crystal; space group; system; functional; result; measured
GeSi₃C₃Sn; Amm2, no. 38; -; PET-OMat-S (machine-learned potential); volume per atom 14.3 Å³ per atom; -
PbSnSSe; R3m; -; vdW-DF2; wavenumber of the lowest-lying optical phonon at the Brillouin zone centre (negative if imaginary) 24.03 cm⁻¹; -
VS₂; P6₃mc, no. 186; -; rVV10; wavenumber of the lowest-lying optical phonon at the Brillouin zone centre (negative if imaginary) 30.85 cm⁻¹; -
AlNiCrTi; F4̄3m, no. 216; uniaxially strained by +2.4% along [001], zero transverse strain; LAK; magnetization M 1.25 μB per atom; -
GaIn₃Se₄; R3m, no. 160; [112̄0] axis strained uniaxially by -1.6%; MACE-MPA-0+D3(BJ) (machine-learned potential); wavenumber of the lowest-lying optical phonon at the Brillouin zone centre (negative if imaginary) 17.55 cm⁻¹; -
W₃Ta₂Zr; P2/m, no. 10; -; r2SCAN+SOC; heat of formation 0.08 eV atom⁻¹; -
Ge₂TeSe₆; C2/m, no. 12; -; r2SCAN+rVV10; DOS within ~0.2 eV of EF 0.150 states/eV per atom; -
beta-TeO₃; -; at a pressure of 6 GPa; r2SCAN meta-GGA; relative volume variation -4.896 %; -
TiHfMoSi6; P2; -; DFT (PBEsol); bulk elastic modulus 170 GPa; -
Al₂GaPAs₂; Imm2, no. 44; -; DFT (PBEsol); bulk elastic modulus 76 GPa; -
Sc3WRu4; P4/mmm; -; HSE06 hybrid DFT; bulk elastic modulus 177 GPa; -
Sc2S; P4/nmm; -; SG4; volume per atom 20.1 Å³ per atom; -
MoPt2-type Pt₂V; -; (010) biaxial strain, ε = -1.5%; r2SCAN meta-GGA; "lattice parameter along the a axis 2.679 Å; b lattice parameter 3.862 Å; unit-cell edge length c 8.245 Å; crystallographic density Dx 17.17 g/cm^3; mean nearest-neighbor separation 2.674 Å; shortest center-to-vertex distance in the V coordination polyhedron 2.679 Å"; Pt2V (Immm): a = 2.724, b = 8.302 Å (X-ray powder diffraction, on the paper's own axes)
AlScBi₂O₆; R3, no. 146; +1.5% biaxial strain in (0001), no Poisson relaxation; r2SCAN meta-GGA; theoretical lowest direct band-gap energy E_dir 3.549 eV; -
ZrSc₂CuO; P4/mmm, no. 123; -; HSE06 hybrid DFT; theoretical VBM–CBM gap 0.00 eV; -
Sc2In2AlN5; R-3m; -; PET-OMat-S+D3(BJ) (machine-learned potential); heat of formation -1.01 eV atom⁻¹; -